Ti2Ni4SnGa in P4/mmm
functional: AM05
DOS within ~0.2 eV of E_F: 0.881 states/eV per atom

C3H20N4O10 in Fmm2, P = 3 GPa
functional: r²SCAN+D3(BJ)-ATM
CBM effective mass: 0.64 m_0

Ti3VCrN5 in R3m, (0001) in-plane biaxial strain of +2%
functional: DFT-HSE06
DOS within ~0.2 eV of E_F: 0.213 states/eV per atom
spin polarization near the Fermi level: -25.49 %
highest spin magnetic moment among all atomic sites: 2.539 μ_B

NbWCN in Pm, (001) in-plane biaxial strain of -0.5%
functional: rev-vdW-DF2
DOS within ~0.2 eV of E_F: 0.304 states/eV per atom

ordered Cd0.2Hg0.4Zn0.4Te in R3m
functional: DFT-r2SCAN
direction-averaged hole mass m_h (harmonic mean): 0.131 m_0

Mg2PtPd3 in Cmmm, +1.5% biaxial strain in the (001) plane
functional: DFT-r2SCAN
DOS within ~0.2 eV of E_F: 0.392 states/eV per atom
strain energy: 1.862 meV atom⁻¹
average in-plane stress (tensile positive): 1.378 GPa

La5Ga2Sn in I4/mcm
functional: PET-OMat-S (machine-learned potential)
second-order elastic constant C44: 18.74 GPa
VRH Poisson's ratio: 0.332
polycrystalline P-wave velocity: 3.045 km s⁻¹
S-wave velocity of the polycrystalline material: 1.528 km s⁻¹
Debye characteristic temperature from elastic data: 162.5 K

PdNi3Sn3 in Cm
functional: DFT-r2SCAN
average Pd-site bond length (12 nearest neighbors): 2.932 Å

C26H16Te2 in P2/c
functional: DFT (LDA)
remark: doubtful: it includes the strain energy of another functional's geometry
enthalpy of formation: 0.1 eV/atom

CuAsSe4 in I41md
functional: DFT-r2SCAN
DOS within ~0.4 eV of E_F: 0.684 states/eV per atom

Pb2FeTaO6 in P4/mmm, -3.6% (110) biaxial strain, out-of-plane dimension fixed
functional: DFT-PBEsol
remark: not the ground state
magnetic moment per atom: 0.3 μB/atom

Al2GaPAs2 in Imm2
functional: MACE-MPA-0 (machine-learned potential)
average volume per atom: 23 A^3/atom

In3Ga4N4As3 in R3m
functional: SevenNet-l3i5 (machine-learned potential)
G_Hill: 28.87 GPa
Hill-averaged Young's modulus: 77.67 GPa
second-order elastic constant C11: 117.6 GPa
second-order elastic constant C12: 63.75 GPa
second-order elastic constant C13: 58.06 GPa
second-order elastic constant C33: 164.7 GPa

Ti5Co6Cu in Immm, +3% uniaxial deformation along [001], cell otherwise fixed
functional: DFT-HSE06
calculated band gap: 0.0 eV

PdCo2Ge2 in P4/mbm
functional: DFT-PBEsol
enthalpy of formation: -0.3 eV/atom

Ni2SiO4 in Fd-3m, [111] axis strained uniaxially by -1.5%
functional: DFT-r2SCAN
average volume per atom: 9 A^3/atom
expt.: unstrained Ni2SiO4 (Fd-3m): volume = 9.30 Å³/atom (296 K, diffraction)

Cd2Ge2PBi2As in P1, P1 order with 50% unlike pairs
functional: DFT-PBEsol
calculated band gap: 0.0 eV

V3Mn4Si in R-3m
functional: PBEsol+DMFT
largest screened d-shell local moment in the paramagnetic phase: 0.351 μ_B
largest instantaneous d-shell magnetic moment: 1.933 μ_B
quasiparticle mass enhancement: 1.413

ZnTlN3O6 in R3, lattice parameters set to CdTlN3O6 values
functional: DD-RSH-CAM
calculated minimum direct energy gap: 6.240 eV

Sc2Hf5ZrN8 in I4/mmm
functional: DFT-r2SCAN
cell parameter a: 6.387 Å
c-axis length: 9.031 Å
ρ: 10.69 g/cm^3
average nearest-neighbour interatomic distance: 2.244 Å
shortest center-to-vertex distance in the Sc coordination polyhedron: 2.258 Å
d_max from Sc to its first coordination shell: 2.258 Å

Mg3S2Se in P6_3mc
functional: DFT-HSE06
remark: doubtful: it includes the strain energy of another functional's geometry
enthalpy of formation: -1.5 eV/atom

Au2ClF3 in P-1
functional: PBEsol+D3
remark: doubtful: it includes the strain energy of another functional's geometry
E_rel (reference: C2 ordering, 50% unlike pairs): 4.727 meV atom⁻¹

PbZn2O3 in Immm
functional: DFT-PBEsol
enthalpy of formation: -1.2 eV/atom

Au2Ge3 in P6_3/mmc
functional: PET-OMAD-S (machine-learned potential)
second-order elastic constant C44: 4.93 GPa
VRH Poisson's ratio: 0.449
polycrystalline P-wave velocity: 3.253 km s⁻¹
S-wave velocity of the polycrystalline material: 0.992 km s⁻¹
Debye characteristic temperature from elastic data: 124.8 K

U2NiHgSn2 in P-6m2
functional: PET-OMat-S (machine-learned potential)
G_Hill: 30.29 GPa
Hill-averaged Young's modulus: 80.74 GPa
second-order elastic constant C11: 122.4 GPa
second-order elastic constant C12: 92.37 GPa
second-order elastic constant C13: 52.95 GPa
second-order elastic constant C33: 101.0 GPa

La4IrRh3Au2 in Cm, [100] axis strained uniaxially by +1.5%
functional: DFT-r2SCAN
d_max from La to its first coordination shell: 3.491 Å
avg. transverse strain ε_T: -0.521 %

ordered Mg0.5Cd0.5TlF3 in P4/mmm
functional: GLLB-SC
CBM effective mass: 0.56 m_0

Ca2MgAg4Ga3 in P-4m2
functional: r²SCAN+SOC
average volume per atom: 21 A^3/atom

Gd2S3-type Y2O3 in Pnma, (001) in-plane biaxial strain of -0.8%
functional: DFT-HSE06
calculated minimum direct energy gap: 4.293 eV
expt.: unstrained Y2O3 (cubic, Ia-3): band gap = 5.6 eV

Y4InS3 in I4/mmm
functional: DFT-HSE06
B_0: 79 GPa

Ti8Co7Ir in I4/mmm, P = 12 GPa
functional: MACE-MPA-0 (machine-learned potential)
average volume per atom: 13 A^3/atom

Ca2As2O7 in P-1
functional: DFT-PBEsol
remark: doubtful
direction-averaged hole mass m_h (harmonic mean): 3.142 m_0